Computed values

- BaIr₂P₂ (P3₂21): r²SCAN formation energy -1.0 eV per atom
- SrCd2As2 (P63/mmc): HSE06 with spin-orbit coupling excess of the least direct gap over the band gap by HSE06 with spin-orbit coupling 0.00 eV, narrowing of HSE06's band gap by spin-orbit coupling 0.02 eV
- Rb₆Al₃H₄F₁₁ (Pmmm): HSE06 calculated least direct gap 4.84 eV, calculated band gap with spin-orbit coupling 4.84 eV
- KLiBa₂Th₄N₃F₁₃ (Cmmm): r2SCAN+rVV10 bulk modulus 96 GPa
- fcc La (Fm-3m): PBEsol volume 34 Å³ per atom [experiment: volume = 37.03 Å³/atom (diffraction)]
- C15 ZrFe₂ (Fd3̄m): r²SCAN volume that the moments add 10.53 %, magnetic deformation 1.99 %
- W4CoSi (P4/mcc), element: Si: r²SCAN surface energy of the lowest termination of the easiest face 2.09 J/m², work function of the lowest termination of the easiest face 4.29 eV, share of Si in the easiest face as seen from above 53 %
- GdAg₂₄InRh₆F₄₈ (P1̄): r²SCAN density 6.47 g/cm³, energy above competing phases 11 meV/atom, cohesive energy 3.50 eV/atom